monoclinic InAl3N3P (space group Pm) / rMS-RPBEl / theoretical lowest direct bandgap: 0.209 eV
orthorhombic MgZnO2 (space group Pmmn), +1.5% biaxial strain in the (100) plane, other dimensions held / B1WC / theoretical lowest direct bandgap: 4.197 eV; vs observed: MgZnO2 (alloy, P63mc): band gap = 4.5 eV (film)
orthorhombic In3Ga2AlAs6 (space group C222) / DFT-HSE06 / theoretical lowest direct bandgap: 0.919 eV
monoclinic SrCa4CdTe6 (space group C2/m) / DFT-HSE06 / theoretical lowest direct bandgap: 2.212 eV
trigonal Cd2Zn2SeTe3 (space group P3m1) / DFT-HSE06 / theoretical lowest direct bandgap: 1.071 eV
tetragonal In2BP3 (space group I-4m2), -3% uniaxial strain along [001] / DFT-PBEsol / theoretical lowest direct bandgap: 0.198 eV
CrVO4-type InPO4 (space group Cmcm) / DFT-HSE06 / theoretical lowest direct bandgap: 4.761 eV
rhombohedral AlBN2 (space group R3m), at 6 GPa / DFT-PBEsol / theoretical lowest direct bandgap: 3.818 eV
3R-InSe, +3% uniaxial strain along [1-100] / B3LYP / theoretical lowest direct bandgap: 1.075 eV; vs observed: unstrained InSe (rhombohedral, R3m): smallest direct gap = 1.35 eV
hexagonal CsPbCO3F (space group P-6m2), +1.5% biaxial strain in the (0001) plane / SCAN / theoretical lowest direct bandgap: 3.978 eV
tetragonal RuO4 (space group I-42m) / vdW-DF-C09 / theoretical lowest direct bandgap: 2.220 eV
tetragonal Ag2InGaS4 (space group I-4) / WC / theoretical lowest direct bandgap: 0.600 eV
orthorhombic Si2N2O (space group Cmc21), -4.5% biaxial strain in the (010) plane / B3PW91 / theoretical lowest direct bandgap: 7.764 eV
tetragonal Al3P2As (space group I-4m2) / DFT-HSE06 / theoretical lowest direct bandgap: 2.594 eV / directionally averaged hole effective mass (harmonic mean): 0.315 m_0 / polycrystalline shear modulus in the Voigt-Reuss-Hill approximation: 49.14 GPa / VRH Young's modulus: 123.9 GPa / elastic constant C11: 161.0 GPa / elastic constant C12: 34.02 GPa
monoclinic BaCa4Te5 (space group C2/m), -4.5% biaxial strain in the (001) plane, other dimensions held / DFT-HSE06 / theoretical lowest direct bandgap: 2.540 eV
rhombohedral NaLi2Sb (space group R3m) / DFT-HSE06 / theoretical lowest direct bandgap: 1.097 eV
monoclinic LaAuSO2 (space group P21), -1.2% biaxial strain in the (001) plane / evGW0@r²SCAN / theoretical lowest direct bandgap: 3.273 eV
tetragonal Cd2SiS4 (space group I-42m), +2% uniaxial strain along [100] / r²SCANh / theoretical lowest direct bandgap: 3.628 eV
monoclinic LuBS3 (space group C2/m) / DFT-HSE06 / theoretical lowest direct bandgap: 2.650 eV
monoclinic RuAsTe (space group P21/c), +1.8% shear strain between [100] and [010] / DFT-HSE06 / theoretical lowest direct bandgap: 1.901 eV / E_strained − E_unstrained: 2.179 meV per atom / shear stress: 1.993 GPa
monoclinic Zn4AsPN6 (space group Cm), -1% biaxial strain in the (010) plane / DFT-PBEsol / theoretical lowest direct bandgap: 2.541 eV
tetragonal Cu2CrS4 (space group I-42m), at 4 GPa / r²SCAN+rVV10 / theoretical lowest direct bandgap: 0.731 eV
Sr2Sb2O2S3 (space group C2/m), +2.4% biaxial strain in the (001) plane, other dimensions held / DFT-PBEsol / theoretical lowest direct bandgap: 1.069 eV; vs observed: unstrained Sr2Sb2O2S3 (P21/c): band gap = 2.44 eV (powder, diffuse reflectance)
monoclinic Al4BNPAs3 (space group Cm) / LC-ωPBE / theoretical lowest direct bandgap: 4.977 eV
tetragonal Cs2ZnGeTe4 (space group I-42m) / DFT-PBEsol / theoretical lowest direct bandgap: 1.004 eV
tetragonal LiF (space group I4/mmm) / vdW-DF3-opt2 / theoretical lowest direct bandgap: 6.941 eV; vs observed: LiF (Fm-3m): band gap = 13.6 eV (direct)
rhombohedral HgZn3Se2Te2 (space group R3m) / DFT-HSE06 / theoretical lowest direct bandgap: 0.473 eV / directionally averaged hole effective mass (harmonic mean): 0.211 m_0
triclinic ZnCdAl2Br8 (space group P1) / DD-r²SCANH / theoretical lowest direct bandgap: 5.038 eV
tetragonal AuAlS2 (space group P42/m) / HSE06+D3(BJ) / theoretical lowest direct bandgap: 4.545 eV
cubic Ba2HfZrO6 (space group Fm-3m), at 5 GPa / DD-r²SCANH / theoretical lowest direct bandgap: 5.745 eV
tetragonal BeMg3Se4 (space group I-42m) / evGW0@r²SCAN / theoretical lowest direct bandgap: 4.597 eV
SrTeF6 (space group Fm-3m), on the lattice of CaTeF6 / DD-r²SCANH / theoretical lowest direct bandgap: 8.197 eV